First-principles data

Crystal, Symmetry, Case, experimental value, Method, Result
Cs2PdH6, Fm-3m, -, -, DD-RSH-CAM, theoretical lowest direct bandgap 6.142 eV
InAuGeS4, I-4, -, -, PBEsol, theoretical lowest direct bandgap 0.927 eV
Mg3Al2P4, C2/c, -, -, DD-PBE0, theoretical lowest direct bandgap 2.124 eV; median ħω of optical transitions 5.126 eV
AuAg2CsS2, C2/c, in the RbAg2AuS2 lattice, -, r2SCAN, theoretical lowest direct bandgap 2.084 eV
CsY2TlSe4, P-6m2, -, -, r2SCAN, theoretical lowest direct bandgap 2.726 eV
Ti2Si3C5, I-4m2, -, -, PBEsol, theoretical lowest direct bandgap 0.304 eV
coesite (SiO2), -, under biaxial strain of -2% in the (100) plane, "unstrained SiO2 (P42/mnm): optical gap 8.75 eV (single crystal, 290 K, optical absorption threshold)", GW (G₀W₀@r2SCAN), theoretical lowest direct bandgap 9.465 eV; median ħω of optical transitions 17.19 eV
C30H18, P21/c, at 4 GPa, -, LDA, theoretical lowest direct bandgap 2.238 eV
W2SSeTe2, P3m1, -, -, evGW@r2SCAN, theoretical lowest direct bandgap 1.668 eV
Zn4CdMgO6, P3, under biaxial strain of +1.5% in the (0001) plane, -, HSE06, theoretical lowest direct bandgap 2.556 eV; E_strained − E_unstrained 3.444 meV per atom; direction-averaged in-plane stress σ_ip (positive for tension) 2.925 GPa
FeMg2H6, Fm-3m, -, -, optPBE-vdW, theoretical lowest direct bandgap 2.013 eV
Al6ScBN8, P3m1, -, -, DD-r2SCANH, theoretical lowest direct bandgap 5.080 eV